Calculated properties

| formula | symmetry | case | functional | remark | result | experiment |
|---|---|---|---|---|---|---|
| Ag2CuSn intermetallic | P21/m | (0 1 0) slab, film thickness 4.5 Å | LDA | doubtful: it includes the strain energy of another functional's geometry | surface energy γ 1.0 J m-2 | - |
| ZrSeTe | P3m1 | nanosheet, layer count 1 | vdW-DF-C09 | - | vacuum work function 4.9 eV | - |
| cadmium zinc sulfide (CdZn5S6) | P3m1 | - | PBEsol | - | a-axis lattice constant 3.833 angstrom; c 18.96 angstrom | - |
| Sn3C5 | P-43m | - | LDA | - | electronic density of states near the Fermi level (within about 0.4 eV) 0.081 states/eV per atom | - |
| Al4TeSeS2 | - | nanosheet | LDA | doubtful | conduction band minimum below the vacuum level 4.2 eV | - |
| tungsten sulfide (WS2) | P63/mmc | nanosheet, thickness of 2 layers | MS2 | doubtful: it includes the strain energy of another functional's geometry | cleavage energy -0.1 J m-2 | - |
| zirconium tantalum carbide (Zr3TaC4) | Pm-3m | - | PBE | doubtful | energy of mixing ΔE_mix (reference states: TaC and ZrC, both in space group Fm-3m) -15.38 meV per atom | - |
| orthorhombic GeS | - | nanosheet, layer count 1 | rev-vdW-DF2 | - | E_vac − E_VBM 5.1 eV | GeS (orthorhombic layered, Pnma): ionisation energy = 5.74 eV (XPS) |
| 6R-PbI2 | - | - | PET-OMAD-S+D3(BJ) (machine-learned potential) | - | E_f -0.9 eV atom⁻¹ | PbI2 (CdI2 type, P-3m1): formation enthalpy = -41.85 kcal/mol (298 K) |
| lanthanum zinc lead silicide (La2Zn6PbSi3) | P-6m2 | - | revTPSS | - | electronic density of states near the Fermi level (within about 0.4 eV) 0.457 states/eV per atom | - |
| hafnium sulfide (Hf2S) | P63/mmc | Se_S, on 1 of 8 sublattice sites | PBE | doubtful | electronic density of states near the Fermi level (within about 0.4 eV) 0.426 states/eV per atom | - |
| Li5Al4 intermetallic | P-3m1 | (11-20) slab, film thickness 4.5 Å | PBE | - | surface energy γ 0.7 J m-2 | - |